Task: estimate the GGA-PBE result for orthorhombic CSi2Sn [#25] (under an applied pressure of 12 GPa).
Answer: unit cell dimension a 3.126 Å, unit cell dimension b 3.867 Å, unit-cell parameter c 5.301 Å, D_calc 4.843 g cm⁻³, mean nearest-neighbour (NN) spacing 2.051 Å and min. C–1NN distance 1.867 Å

Q: What does GGA-PBE give for orthorhombic NbSi4Ti2V [#47] ((001) plane strained biaxially by +3%)?
A: The unit cell dimension a is 3.619 Å, the unit cell dimension b is 4.530 Å, the unit-cell parameter c is 7.315 Å, the D_calc is 4.873 g cm⁻³, the mean nearest-neighbour (NN) spacing is 2.554 Å and the min. Si–1NN distance is 2.518 Å.

Task: estimate the GGA-PBE result for tetragonal CrSi2Sr [#139] (under an applied pressure of 4 GPa).
Answer: unit cell dimension a 3.534 Å, unit-cell parameter c 24.67 Å, D_calc 4.221 g cm⁻³, mean nearest-neighbour (NN) spacing 2.597 Å and average Cr-site bond length (4 nearest neighbors) 2.422 Å

Q: What does GGA-PBE give for monoclinic BaClSb [#9] (uniaxial strain ε = +1% along [010])?
A: The unit cell dimension a is 9.764 Å, the unit cell dimension b is 5.349 Å, the unit-cell parameter c is 9.996 Å, the D_calc is 4.265 g cm⁻³, the mean nearest-neighbour (NN) spacing is 2.983 Å and the min. Ba–1NN distance is 3.313 Å.

Q: What does GGA-PBEsol give for cubic InNiPd2 [#216] (under an applied pressure of 2 GPa)?
A: The unit cell dimension a is 6.155 Å, the D_calc is 11.01 g cm⁻³, the mean nearest-neighbour (NN) spacing is 2.665 Å, the min. Pd–1NN distance is 2.665 Å, the maximum first-shell bond length around palladium is 2.665 Å and the volumetric change is -1.126 %.

Q: What does GGA-PBEsol give for hexagonal GaO3Sc [#194]?
A: The unit cell dimension a is 3.289 Å, the unit-cell parameter c is 11.73 Å, the D_calc is 4.915 g cm⁻³, the mean nearest-neighbour (NN) spacing is 1.968 Å, the min. Sc–1NN distance is 2.137 Å and the maximum first-shell bond length around scandium is 2.137 Å.

Task: estimate the r²SCAN result for orthorhombic AsPd2 [#36] ((001) plane strained biaxially by +1.5%).
Answer: unit cell dimension a 3.457 Å, unit cell dimension b 17.14 Å, unit-cell parameter c 6.471 Å, D_calc 9.974 g cm⁻³, mean nearest-neighbour (NN) spacing 2.486 Å and min. As–1NN distance 2.459 Å
Experiment gives AsPd2 (Cmc21) a = 3.245, b = 16.844, c = 6.576 Å (on the paper's own axes). Experiment gives unstrained AsPd2 (palladoarsenide, P2/m) a density of 10.54 g/cm³ (X-ray density).

Q: What does PBE+U give for monoclinic BiF2MnO2 [#15]?
A: The unit cell dimension a is 11.75 Å, the unit cell dimension b is 5.172 Å, the unit-cell parameter c is 5.868 Å and the conventional unit-cell parameter β is 103.7 deg.

Task: estimate the rev-vdW-DF2 result for trigonal C3Ge3PbSi5 [#156] (under an applied pressure of 16 GPa).
Answer: unit cell dimension a 2.985 Å, unit-cell parameter c 21.55 Å, D_calc 6.007 g cm⁻³, mean nearest-neighbour (NN) spacing 2.133 Å, min. Ge–1NN distance 2.357 Å and maximum first-shell bond length around germanium 2.580 Å

Q: What does GGA-PBEsol give for rhombohedral BeMgS4Zn2 [#160]?
A: The unit cell dimension a is 3.743 Å, the unit-cell parameter c is 37.05 Å, the D_calc is 3.240 g cm⁻³, the mean nearest-neighbour (NN) spacing is 2.249 Å, the min. Be–1NN distance is 2.077 Å and the maximum first-shell bond length around beryllium is 2.245 Å.

Task: estimate the GGA-PBEsol result for rhombohedral AlO4ScZn [#160] ((0001) plane strained biaxially by +1%).
Answer: unit cell dimension a 3.246 Å, unit-cell parameter c 25.01 Å, D_calc 4.394 g cm⁻³, mean nearest-neighbour (NN) spacing 1.926 Å, min. O–1NN distance 1.861 Å and maximum first-shell bond length around oxygen 2.134 Å

Q: What does GGA-PBEsol give for hexagonal BiInS2 [#187]?
A: The unit cell dimension a is 3.824 Å, the unit-cell parameter c is 8.798 Å, the D_calc is 5.781 g cm⁻³, the mean nearest-neighbour (NN) spacing is 2.705 Å, the min. Bi–1NN distance is 2.803 Å and the maximum first-shell bond length around bismuth is 2.803 Å.

Task: estimate the GGA-PBEsol result for B2 W0.5Mo0.5 (uniaxial strain ε = -1.5% along [111]).
Answer: unit cell dimension a 3.138 Å, D_calc 15.04 g cm⁻³, mean nearest-neighbour (NN) spacing 2.682 Å, min. Mo–1NN distance 2.682 Å, maximum first-shell bond length around molybdenum 2.730 Å and strain averaged over the two transverse directions 0.473 %

Task: estimate the rVV10 result for monoclinic Cd3O8Sn5 [#8] ((001) plane strained biaxially by -1.2%).
Answer: unit cell dimension a 23.23 Å, unit cell dimension b 3.958 Å, unit-cell parameter c 6.391 Å, D_calc 5.996 g cm⁻³, mean nearest-neighbour (NN) spacing 2.151 Å and min. Cd–1NN distance 2.246 Å

Q: What does GGA-PBE give for tetragonal CGe2Sn3 [#119] ((001) plane strained biaxially by +2.25%)?
A: The unit cell dimension a is 4.204 Å, the unit-cell parameter c is 17.34 Å, the D_calc is 5.565 g cm⁻³, the mean nearest-neighbour (NN) spacing is 2.513 Å, the min. Ge–1NN distance is 2.642 Å and the maximum first-shell bond length around germanium is 2.648 Å.

Task: estimate the GGA-PBE result for MgZnO2 [R3m] (+0.5% biaxial strain in the (0001) plane).
Answer: unit cell dimension a 3.287 Å, unit-cell parameter c 15.85 Å, D_calc 4.087 g cm⁻³, mean nearest-neighbour (NN) spacing 1.995 Å, min. O–1NN distance 1.991 Å and maximum first-shell bond length around oxygen 2.017 Å

Task: estimate the GGA-PBEsol result for monoclinic Co2Cu2Ni3 [#8] (uniaxial strain ε = -1.6% along [001]).
Answer: unit cell dimension a 8.231 Å, unit cell dimension b 2.477 Å, unit-cell parameter c 7.308 Å, D_calc 9.425 g cm⁻³, mean nearest-neighbour (NN) spacing 2.423 Å and min. Cu–1NN distance 2.459 Å

Task: estimate the GGA-PBEsol result for rhombohedral Ge2Pb3Se5 [#166].
Answer: unit cell dimension a 4.143 Å, unit-cell parameter c 51.36 Å, D_calc 7.579 g cm⁻³, mean nearest-neighbour (NN) spacing 2.903 Å, min. Se–1NN distance 2.823 Å and maximum first-shell bond length around selenium 3.030 Å

Q: What does r2SCAN+D3(BJ) give for tetragonal F4Sn [#139] (under an applied pressure of 2 GPa)?
A: The unit cell dimension a is 4.050 Å, the D_calc is 5.261 g cm⁻³, the mean nearest-neighbour (NN) spacing is 1.949 Å and the average Sn-site bond length (6 nearest neighbors) is 1.983 Å.
Experiment gives F4Sn (F4Sn type, I4/mmm) at ambient pressure a = 4.048, c = 7.93 Å. Experiment gives F4Sn (tetragonal, I4/mmm) at ambient pressure a density of 4.78 g/cm³ (298 K).

Q: What does GGA-PBEsol give for cubic AlNiRu2 [#225] (under an applied pressure of 6 GPa)?
A: The unit cell dimension a is 5.817 Å, the D_calc is 9.714 g cm⁻³, the mean nearest-neighbour (NN) spacing is 2.519 Å, the min. Ni–1NN distance is 2.519 Å, the maximum first-shell bond length around nickel is 2.519 Å and the volumetric change is -2.281 %.

Task: estimate the GGA-PBE result for trigonal BiLaO6Sc2 [#156].
Answer: unit cell dimension a 3.657 Å, unit-cell parameter c 12.10 Å, D_calc 6.325 g cm⁻³, mean nearest-neighbour (NN) spacing 2.207 Å, min. La–1NN distance 2.349 Å and maximum first-shell bond length around lanthanum 2.470 Å

Task: estimate the GGA-PBE result for monoclinic Al2Ga3InN6 [#8].
Answer: unit cell dimension a 16.89 Å, unit cell dimension b 3.236 Å, unit-cell parameter c 5.282 Å, D_calc 5.314 g cm⁻³, mean nearest-neighbour (NN) spacing 1.940 Å and conventional unit-cell parameter β 90.05 deg

Task: estimate the GGA-PBE result for rhombohedral Li2NbO6Ta [#148] (uniaxial strain ε = +0.75% along [0001]).
Answer: unit cell dimension a 5.198 Å, unit-cell parameter c 13.96 Å, D_calc 5.853 g cm⁻³, mean nearest-neighbour (NN) spacing 1.999 Å, min. Li–1NN distance 2.009 Å and maximum first-shell bond length around lithium 2.009 Å

Task: estimate the GGA-PBE result for orthorhombic Se4VW [#65].
Answer: unit cell dimension a 8.608 Å, unit cell dimension b 8.762 Å, unit-cell parameter c 3.394 Å, D_calc 7.145 g cm⁻³ and mean nearest-neighbour (NN) spacing 2.483 Å

Q: What does r²SCAN give for orthorhombic IrO4Ru [#65] ((100) plane strained biaxially by -2.25%)?
A: The unit cell dimension a is 6.433 Å, the unit cell dimension b is 6.217 Å, the unit-cell parameter c is 3.077 Å, the D_calc is 9.642 g cm⁻³, the mean nearest-neighbour (NN) spacing is 1.934 Å and the min. Ru–1NN distance is 1.944 Å.

Task: estimate the GGA-PBE result for hcp Au [P63/mmc] (+1% biaxial strain in the (11-20) plane).
Answer: unit cell dimension a 2.929 Å, unit-cell parameter c 4.922 Å, D_calc 18.17 g cm⁻³, mean nearest-neighbour (NN) spacing 2.862 Å, min. Au–1NN distance 2.862 Å and maximum first-shell bond length around gold 2.986 Å
Measurements on unstrained Au (P63/mmc) find a = 2.9, c = 4.88 Å (diffraction). Measurements on unstrained Au (native gold, Fm-3m) find a density of 19.3 g/cm³.

Q: What does PBE+D3(BJ) give for hexagonal NbS4W [#187]?
A: The unit cell dimension a is 3.223 Å, the unit-cell parameter c is 11.98 Å, the D_calc is 6.237 g cm⁻³, the mean nearest-neighbour (NN) spacing is 2.435 Å, the min. W–1NN distance is 2.421 Å and the maximum first-shell bond length around tungsten is 2.421 Å.

Task: estimate the PBE+U result for monoclinic CoF10Ni2Sr2 [#12].
Answer: unit cell dimension a 18.27 Å, unit cell dimension b 5.938 Å, unit-cell parameter c 7.658 Å and conventional unit-cell parameter β 110.3 deg

Task: estimate the GGA-PBEsol result for orthorhombic CoFe3Ni8 [#47].
Answer: unit cell dimension a 3.474 Å, unit cell dimension b 3.513 Å, unit-cell parameter c 10.41 Å, D_calc 9.093 g cm⁻³, mean nearest-neighbour (NN) spacing 2.452 Å and min. Co–1NN distance 2.441 Å

Q: What does r²SCAN give for tetragonal BiSi2Sr [#123] (under an applied pressure of 0.5 GPa)?
A: The unit cell dimension a is 4.696 Å, the unit-cell parameter c is 4.412 Å, the D_calc is 6.019 g cm⁻³, the mean nearest-neighbour (NN) spacing is 3.222 Å and the average Bi-site bond length (12 nearest neighbors) is 3.255 Å.

Task: estimate the GGA-PBE result for orthorhombic O24VZr11 [#25] ((001) plane strained biaxially by +3%).
Answer: unit cell dimension a 7.480 Å, unit cell dimension b 11.07 Å, unit-cell parameter c 5.187 Å, D_calc 5.562 g cm⁻³, mean nearest-neighbour (NN) spacing 2.064 Å and min. O–1NN distance 1.841 Å

Task: estimate the GGA-PBEsol result for monoclinic Al4Ni3 [#12] (uniaxial strain ε = -1.6% along [100]).
Answer: unit cell dimension a 11.06 Å, unit cell dimension b 3.848 Å, unit-cell parameter c 4.819 Å, D_calc 4.831 g cm⁻³, mean nearest-neighbour (NN) spacing 2.388 Å and min. Ni–1NN distance 2.362 Å